According to hybrid DFT (HSE06), F on the O site (2-fold site) in alpha-VNaO<sub>3</sub> (C2/c, #15) (1/24 substitution) has a cell parameter a of 10.74 Å, a lattice parameter b of 9.725 Å, a unit cell dimension c of 5.892 Å, a mean dopant–neighbour distance over the 2 closest atoms of 1.941 Å and a relative variation of the volume per atom of 1.151 %.
At the DFT (r2SCAN) level, Ge on the Si site (site 1 of 2) in SiO<sub>2</sub> (Ibam, #72) (1/18 substitution) shows a cell parameter a of 4.856 Å, a lattice parameter b of 10.81 Å, a unit cell dimension c of 8.955 Å, a mean dopant–neighbour distance over the 4 closest atoms of 1.720 Å and a relative variation of the volume per atom of 0.831 %.
At the DFT (r2SCAN) level, Si on the Ga site in Al<sub>3</sub>GaIn<sub>2</sub>As<sub>6</sub> (P1, #1) (1/4 substitution) shows a cell parameter a of 4.114 Å, a lattice parameter b of 8.244 Å, a unit cell dimension c of 9.182 Å, a mean dopant–neighbour distance over the 4 closest atoms of 2.415 Å and a relative variation of the volume per atom of 0.218 %.
At the DFT (r2SCAN) level, Au<sub>3</sub>Pt<sub>2</sub> (R-3m, #166) shows a cell parameter a of 2.847 Å, a unit cell dimension c of 35.28 Å, a mass per unit volume of 19.73 g/cm^3, an avg. NN distance r<sub>NN</sub> of 2.847 Å and a shortest interatomic distance of 2.847 Å.
According to DFT (r2SCAN), Sn on the As site in KAs<sub>4</sub>O<sub>6</sub>Br (P6/mmm, #191) (1/12 substitution) has a cell parameter a of 5.318 Å, a unit cell dimension c of 9.119 Å, a mean dopant–neighbour distance over the 3 closest atoms of 2.038 Å and a relative variation of the volume per atom of 2.966 %.
According to DFT (r2SCAN), Pt on the Pd site in SnCu<sub>2</sub>Pd<sub>2</sub> (C2/m, #12) (1/12 substitution) has a cell parameter a of 8.073 Å, a lattice parameter b of 4.011 Å, a unit cell dimension c of 5.808 Å, a mean dopant–neighbour distance over the 12 closest atoms of 2.774 Å and a relative variation of the volume per atom of 0.151 %.
According to DFT (r2SCAN), Zr<sub>6</sub>HfN<sub>7</sub> (I4/mmm, #139) has a cell parameter a of 3.238 Å and a unit cell dimension c of 32.03 Å.
In experiments on Ga4GeO8 (C2/m), a = 12.169, b = 3.005, c = 9.414 Å (diffraction, on the paper's own axes). According to hybrid DFT (HSE06), alpha-Ga<sub>4</sub>GeO<sub>8</sub> has a cell parameter a of 12.25 Å, a lattice parameter b of 3.001 Å, a unit cell dimension c of 9.398 Å and a β (conventional cell) of 125.2 deg.
According to DFT (r2SCAN), Sb substituting for Nb (site 3 of 4) in Ta3Nb4CN6 (I4mm) (25% Sb) has a cell parameter a of 3.067 Å, a unit cell dimension c of 35.43 Å, a mean dopant–neighbour distance over the 6 closest atoms of 2.749 Å and a relative variation of the volume per atom of 10.23 %.
According to DFT (r2SCAN), Ti on the Fe site (12-fold site) in epsilon-Al<sub>8</sub>Fe<sub>5</sub> (1/10 substitution) has a cell parameter a of 8.905 Å, a mean dopant–neighbour distance over the 12 closest atoms of 2.730 Å and a relative variation of the volume per atom of 4.381 %.
According to DFT (r2SCAN), In on the Al site in A15 AlMo<sub>3</sub> (12.5% In-doped) has a cell parameter a of 4.965 Å, a mean dopant–neighbour distance over the 12 closest atoms of 2.824 Å and a relative variation of the volume per atom of 1.140 %.
According to DFT (PBEsol), a (001) film of MgIn8 (about 10 Å thick) has a cell parameter a of 9.492 Å, an avg. NN distance r<sub>NN</sub> of 3.154 Å and an out-of-plane distance between the outermost atoms of 7.394 Å.